Calculated properties

[revPBE] LuNi2 Laves phase (Fd-3m): volume = 14.9 Å³/atom; vs measured: volume = 14.81 Å³/atom (diffraction)
[DFT (r2SCAN)] face-centered cubic strontium: volume = 56.7 Å³/atom; vs measured: volume = 56.32 Å³/atom (diffraction)
[DFT-PBEsol] half-Heusler yttrium platinum antimonide: volume = 23.2 Å³/atom; vs measured: volume = 23.05 Å³/atom (diffraction)
[DFT (r2SCAN)] bcc elemental tantalum: volume = 18.0 Å³/atom; vs measured: volume = 18.06 Å³/atom (diffraction)
[SevenNet-0 (machine-learned potential)] TiHf2C3 (P-3m1): volume = 11.8 Å³/atom
[LAK] GaBaSiH (P3m1): volume = 21.6 Å³/atom; vs measured: volume = 21.11 Å³/atom (diffraction)
[DFT (r2SCAN)] AlNb2C MAX phase: volume = 14.5 Å³/atom
[DFT-PBE] face-centered cubic palladium, +1.2% uniaxial strain along [001]: volume = 15.4 Å³/atom; vs measured: unstrained Pd (Fm-3m): volume = 14.75 Å³/atom (diffraction)
[PET-OMat-S (machine-learned potential)] ordered AlAs0.5Sb0.5 (P-4m2), +1.2% uniaxial strain along [001]: volume = 26.9 Å³/atom
[DFT-PBEsol] elemental gallium-I, at 10 GPa: volume = 16.9 Å³/atom; vs measured: Ga (Cmce) at ambient pressure: volume = 19.59 Å³/atom (diffraction)
[DFT-PBEsol] 4H-Ag (P63/mmc), started as P63/mmc: volume = 16.7 Å³/atom; vs measured: volume = 18.04 Å³/atom (diffraction)
[PBE+D4] B2AsSb (P-4m2), +1.2% biaxial strain in the (001) plane: volume = 15.9 Å³/atom
[DFT-PBE] GaSrSiH (P3m1), +1% biaxial strain in the (0001) plane: volume = 19.4 Å³/atom; vs measured: unstrained GaSrSiH (P3m1): volume = 19.00 Å³/atom (diffraction)
[DFT-PBEsol] SnSi3 (Fmm2), +1% biaxial strain in the (001) plane: volume = 24.8 Å³/atom
[LAK] Li2PdO2 (Immm): volume = 10.7 Å³/atom; vs measured: volume = 10.41 Å³/atom (diffraction)
[RPBE] Cu3Pt (Pm-3m), -1.2% uniaxial strain along [001]: volume = 13.4 Å³/atom
[DFT-PBEsol] hexagonal-diamond germanium (P63/mmc): volume = 22.8 Å³/atom; vs measured: Ge (Fd-3m): volume = 22.64 Å³/atom (298 K, diffraction)
[r2SCAN+rVV10] rocksalt muriate of potash (Fm-3m): volume = 30.3 Å³/atom; vs measured: volume = 30.94 Å³/atom (diffraction)
[SevenNet-l3i5 (machine-learned potential)] 3C-SiC (F-43m), +3% biaxial strain in the (110) plane: volume = 11.0 Å³/atom; vs measured: unstrained SiC (F-43m): volume = 10.35 Å³/atom (diffraction)
[LAK] YKTe2 (R-3m): volume = 36.8 Å³/atom
[DFT-PBE] B2 RuZr (Pm-3m), at 8 GPa: volume = 16.8 Å³/atom; vs measured: RuZr (Pm-3m) at ambient pressure: volume = 17.16 Å³/atom (diffraction)
[PET-OMAD-S (machine-learned potential)] B1 potassium hydride: volume = 22.0 Å³/atom; vs measured: volume = 23.15 Å³/atom (diffraction)
[DFT-PBE] delta-Ni2Al3: volume = 13.9 Å³/atom
[DFT-PBEsol] AlB2-type tantalum diboride: volume = 9.0 Å³/atom; vs measured: volume = 8.81 Å³/atom (diffraction)
[PET-OMAD-S (machine-learned potential)] ZrTe (P-6m2), +2.4% uniaxial strain along [0001]: volume = 23.5 Å³/atom; vs measured: unstrained ZrTe (P-6m2): volume = 23.68 Å³/atom (diffraction)
[DFT-PBEsol] MgCdTe2 (P3m1): volume = 33.8 Å³/atom
[DFT-PBE] BAlN2 (P-4m2): volume = 8.2 Å³/atom
[PET-OMAD-S (machine-learned potential)] RbO3Br (R3m), -1% biaxial strain in the (0001) plane: volume = 17.6 Å³/atom
[PET-OMat-S (machine-learned potential)] YKO2 (R-3m): volume = 16.4 Å³/atom
[DFT (r2SCAN)] TiP-type zirconium monoarsenide (P63/mmc), at 8 GPa: volume = 19.4 Å³/atom; vs measured: ZrAs (P63/mmc) at ambient pressure: volume = 20.16 Å³/atom (diffraction)
[DFT-PBEsol] Ni2HfSi2 (Fmmm): volume = 13.2 Å³/atom
[rev-vdW-DF2] antiperovskite InNi3N: volume = 11.6 Å³/atom